Calculated properties

* BeSe (P42/mnm, #136): WC theoretical band gap 2.79 eV [observed: BeSe (adamantine, F-43m): band gap = 4.3 eV (300 K)]
* Ta6CN2 (P-31m, #162): r²SCAN density of states within about 0.2 eV of the Fermi level 0.304 states/eV per atom
* LaSn3P4 (Pm-3m, #221): HSE06 (remark: doubtful: it includes the strain energy of another functional's geometry) energy of formation -0.29 eV per atom
* BeCdSeTe (Pmm2, #25), +1% [001] uniaxial strain: PBEsol (remark: doubtful) mean electronic relative permittivity 7.970, long-wavelength refractive index (mean over directions) 2.823
* Sc2AuIn (P4/mmm, #123), at 2 GPa: LDA (remark: doubtful) mean Fermi velocity 3.245 10⁵ m/s
* Ca2SnO4 (Pbam, #55): r²SCAN lowest optical phonon at the zone centre (negative if imaginary) 107.2 cm⁻¹, mean lattice thermal conductivity at 300 K 11.28 W/(m K), mean lattice thermal conductivity at 300 K with a single isotope of each element 11.47 W/(m K)
* TaNb3Mo3Pt (Pmmm): HSE06 volume 16.5 Å³ per atom
* Fe2Pt3Ni (C2/m, #12): PBEsol volume 13.3 Å³ per atom
* Pt3O8 (R-3, #148): HSE06 volume 10.4 Å³ per atom
* Bi2Sb4O8Se (P-1, #2): r²SCAN lowest optical phonon at the zone centre (negative if imaginary) 42.05 cm⁻¹
* Ba (Im-3m, #229): r²SCAN volume 65.1 Å³ per atom [observed: volume = 63.44 Å³/atom (300 K, diffraction)]
* Ga2PN (P4/mmm, #123), (001) plane strained biaxially by -2.4%: r²SCAN lowest optical phonon at the zone centre (negative if imaginary) -264.6 cm⁻¹
* PtPbSeTe (Pmn21): PBEsol+SOC density of states within about 0.2 eV of the Fermi level 0.451 states/eV per atom
* trigonal K2SiH6: r²SCAN+D3(BJ) mean electron mass 0.44 electron masses
* SrCaAu2Ga2 (P-3m1, #164): MACE-MPA-0 (machine-learned potential) energy of formation -0.68 eV per atom
* ScZrCoZn (P4mm), +3% shear strain between [001] and [100]: HSE06 theoretical band gap 0.00 eV